First-principles data

We ran G₀W₀@r2SCAN on Bi3InTe6 [R3m] and found that its computed G₀W₀ gap is 0.54 eV.
We ran DFT-r2SCAN on SnCoU [#189] and found that its magnetic moment per atom is 0.71 μB per atom. Measurements on SnCoU (P-62m) find a saturation moment per atom of 0.4033 μB.
When Zn2Cd2KP3 [#166] is calculated with DFT-HSE06, the computed energy gap is 1.08 eV.
When LaAs2P3 [P21/m] is calculated with DFT-HSE06, the ΔHf is -0.63 eV atom⁻¹.
We ran r2SCAN+rVV10 on RhBiTe [#198] and found that its γ_(001) for the most stable termination is 0.856 J m⁻².
We ran r2SCAN+U on Ca(VO)2(PO4)2 [Fdd2] and found that its bulk elastic modulus is 124 GPa.
When the (001) surface of MgTa2N4 [Cmcm] is calculated with DFT-r2SCAN, the ionization potential is 5.42 eV.
We ran DFT-r2SCAN on Co4Mn3Ge [#139] and found that its average vacancy-set energy is 1.74 eV.
We ran r2SCAN+U on Mo2CeNaO8 [#82] and found that its mean atomic volume is 13.6 Å3/atom.
We ran DFT-r2SCAN on Cd2PbCl6 [#162] and found that its bulk elastic modulus is 38 GPa.
When a Br interstitial defect (Br_i) in Zr7Sr2O16 [#148] is calculated with the study of a defect (r2SCAN, against HSE06's band edges, with one trapped carrier's self-interaction removed), the defect formation energy for a midgap Fermi level, minimized over the allowed atomic chemical potentials is 4.53 eV and the ΔEf of the interstitial (EF at mid-gap, μ of the pure element) is 3.45 eV.
When the (11-20) surface of Na6BeO4 [P63mc] is calculated with r2SCAN+rVV10, the surface energy γ is 0.82 J m⁻².
We ran DFT-r2SCAN on Zr3HfO8 [#2] and found that its ΔHf is -3.76 eV atom⁻¹.
When Nb2AgSe4 [#156] is calculated with DFT-r2SCAN, the bulk elastic modulus is 43 GPa.
We ran DFT-r2SCAN on GaGeO3 [R-3] and found that its mean atomic volume is 9.7 Å3/atom.
When KC8 [Fddd] is calculated with DFT-r2SCAN, the computed energy gap is 0.00 eV. In the lab, KC8 (Fddd) shows a band gap of 0 eV (a metal, no gap).
We ran DFT-r2SCAN on Ti5Ge3 [#193] and found that its ΔHf is -0.75 eV atom⁻¹. In the lab, it shows a formation enthalpy of -558.4 kJ/mol, or -0.7234 eV/atom (powder, 298 K, Knudsen effusion mass spectrometry).
When the Hf2Ge (112) surface [#140] is calculated with DFT-PBEsol, the surface energy γ is 2.18 J m⁻².
We ran DFT-r2SCAN on Pd9Mn2Nb [#123] and found that its mean atomic volume is 15.0 Å3/atom.
When Ge3Te4 [#19] is calculated with r2SCAN+rVV10, the theoretical density is 5.63 g/cm³, the E_compound − E_competing phases is 72 meV atom⁻¹ and the cohesive energy (E_coh) is 3.16 eV atom⁻¹.
When MgCa11Sr4O16 [#139] is calculated with r2SCAN0, the magnetic moment per atom is 0.00 μB per atom.
We ran DFT-r2SCAN on the Zn3MgSe4 (102) surface [#121] and found that its r2SCAN E_ads(H2, molecular) is -0.12 eV.
We ran r2SCAN+rVV10 on AgTmTe2 [#156] and found that its theoretical density is 7.19 g/cm³ and its E_compound − E_competing phases is 37 meV atom⁻¹. Experiment gives it a density of 7.93 g/cm³ (trigonal, CuScS2 type, X-ray).
When the Cu2AgSbSe4 (101) surface [#121] is calculated with r2SCAN+rVV10, the surface energy γ is 0.44 J m⁻².